Calculated properties

compound & symmetry & case & theory & remark & result & experiment \\
\hline
Mg3Si2 & P4/mbm & interstitial Cl & r2SCAN & - & binding energy of a single interstitial Cl atom 1.07 eV; partial atomic volume of a single added Cl atom 18.9 Å^3; M$_{tot}$(host cell + one Cl atom) − M$_{tot}$(host cell) 0.00 μ_B & - \\
FeBa$_3$N$_3$ & P6$_3$/m & - & r2SCAN & - & volume 23 Å3/atom & - \\
wurtzite GaN & P63mc & - & HSE06 & - & calculated minimum vertical gap between the valence and conduction bands 3.20 eV & band gap = 3.34 eV \\
alpha-gadolinium metaborate & - & - & HSE06 & - & calculated minimum vertical gap between the valence and conduction bands 7.53 eV & - \\
Ir$_4$La$_8$Ca & C2/m & (10$\bar{1}$) facet & r2SCAN & - & surface energy per unit area 0.5 J/m² & - \\
bixbyite lutetia & - & (111) facet & r²SCAN+rVV10 & - & E$_{vac}$ − E$_{CBM}$ (semilocal DFT) 2.08 eV; semilocal IP 6.11 eV & Lu2O3 (Ia-3): electron affinity = 2 eV \\
DyMg2Cr3S8 & R-3m & - & r²SCAN+rVV10 & 4f moments left out & maximum local magnetic moment 2.78 μ_B; μ_0M_s 0.00 T; ferromagnetic stabilization energy relative to the lowest competing magnetic order -3 meV per magnetic atom & - \\
thallium indium disulfide-III & P6$_3$/mmc & V$_{\mathrm{S}}^{×}$ & r²SCAN+rVV10 & - & net magnetic moment of the vacancy supercell relative to the pristine supercell 0.00 μ_B & - \\